Computed values

When the neutral titanium vacancy in ilmenite-type nickel titanate (40-atom host supercell) is calculated with r2SCAN meta-GGA (remark: not the ground state), the cell spin magnetic moment is 12 μ_B and the highest spin magnetic moment among all atomic sites is 1.607 μ_B.
When an antimony atom occupying a titanium lattice site in zinc orthotitanate (No. 95) (1 out of 4) is calculated with r2SCAN meta-GGA (remark: doubtful: two programs disagree under PBEsol), the cell spin magnetic moment is 0.925 μ_B and the highest spin magnetic moment among all atomic sites is 0.407 μ_B.
We ran SevenNet-l3i5 (machine-learned potential) on PtPdCu₂ (No. 12) and found that its minimum optical phonon frequency ω_min at the Γ point (imaginary modes negative) is 95.17 cm^-1.
When an ultrathin sheet of tantalum diselenide (No. 194) (4 ML) is calculated with PBE+D3(BJ), the nearest-neighbor distance averaged over all atoms is 2.594 Å, the thickness t measured between outermost atomic centres is 21.97 Å and the average interlayer spacing is 6.198 Å.
When the (101̄0) surface of hcp technetium (d_slab = 7.1 Å) is calculated with rev-vdW-DF2, the theoretical energy gap is 0.00 eV. When bulk Tc (hcp, P63/mmc) is measured, the band gap is 0 eV (a metal, no gap).
We ran DFT (PBE) on a neutral silicon antisite on the hafnium site in HfSiC₂ (No. 160) (28-atom host supercell) and found that its average nearest-neighbor outward relaxation at the defect site is -0.184 Å and its largest atomic shift in the host crystal is 0.223 Å.
We ran r²SCAN+rVV10 on a boron atom occupying a nitrogen lattice site in rock-salt zirconium nitride (1 out of 16) (remark: doubtful) and found that its substitution energy is 2.34 eV.
We ran DFT (PBEsol) on ScGa₂Al₃N₆ (No. 12) and found that its bulk modulus is 239 GPa.
When a (100) film of Mg4ZnO5 (about 9 Å thick ({211} on the underlying cubic axes)) is calculated with DFT (PBEsol), the EA is 4.32 eV.
We ran DFT (PBEsol) on the (112̄0) surface of ordered Sc₀.₅In₀.₂₅Al₀.₂₅N (No. 166) (d_slab = 7.9 Å) and found that its surface energy is 2.38 J m⁻².
When a sheet of HfTiS2Se2 (Pm) (1 layer) is calculated with DFT-LDA (remark: doubtful), the density of states N(E) averaged over approximately EF ± 0.2 eV is 0.143 states/eV per atom.
When the (100) surface of silica (No. 4) (d_slab = 13.0 Å) is calculated with DFT (PBEsol), the surface energy is 1.69 J m⁻². Experimentally, SiO2 (amorphous) has a mean surface energy of 0.27 J/m² (surface enthalpy).
When 1T-titanium diselenide is calculated with PBE+D3(BJ), the a is 3.482 Å and the lattice parameter c is 5.867 Å. When it is measured, a = 3.54, c = 5.99 Å (CdI2 type (C6)).
We ran DFT (PBEsol) on the (112̄0) surface of ordered GaP₀.₅Sb₀.₅ (No. 156) (d_slab = 4.1 Å) and found that its EA is 3.85 eV.
We ran PET-OMAD-S (machine-learned potential) on a zinc atom occupying a gallium lattice site in ordered In₀.₅Ga₀.₅P₀.₅As₀.₅ (No. 160) (1 out of 7) and found that its substitution energy is 0.38 eV.
When the (11-20) surface of KHgAs (P63/mmc) (6.8 Å film) is calculated with r2SCAN meta-GGA, the surface energy is 0.40 J m⁻².
We ran PBEsol0 on PbGe₃TeSe₃ (No. 8) (remark: doubtful: it includes the strain energy of another functional's geometry) and found that its enthalpy of mixing ΔH_mix from the R3m end members Ge₄TeSe₃ and Pb₄TeSe₃ is 6.275 meV per atom.
We ran r2SCAN meta-GGA on ordered Cd₀.₅Hg₀.₅Se₀.₅Te₀.₅ (No. 25) and found that its a is 4.515 Å, its length of lattice vector b is 4.518 Å and its lattice parameter c is 6.330 Å.
When a germanium atom occupying an indium lattice site (next to 4 P) in ordered In₀.₅Ga₀.₅P₀.₇₅As₀.₂₅ (No. 160) (1 out of 8) is calculated with DFT (PBE) (remark: doubtful: it includes the strain energy of another functional's geometry), the substitution energy is 0.84 eV.
When a neutral bismuth antisite on the platinum site in PtBiTe (No. 198) (24-atom host supercell) is calculated with DFT (PBEsol), the density of states N(E) averaged over approximately EF ± 0.4 eV is 0.398 states/eV per atom.
When the (100) surface of Ir₂B₃ (No. 12) (d_slab = 10.5 Å) is calculated with r2SCAN meta-GGA (remark: doubtful: it includes the strain energy of another functional's geometry), the surface energy is 1.36 J m⁻².
We ran DFT (PBE) on the (100) surface of CSi2 (Imm2) (4.8 Å film) and found that its theoretical energy gap is 0.00 eV.
We ran DFT (PBE) on Ca₃NAs (No. 62) and found that its cell volume per atom is 21.7 Å³/atom. When it is measured, the volume is 21.59 Å³/atom (diffraction).
We ran r²SCAN+rVV10 on a sheet of mackinawite (FeS) (P4/nmm) (1 layer) and found that its work function is 4.99 eV.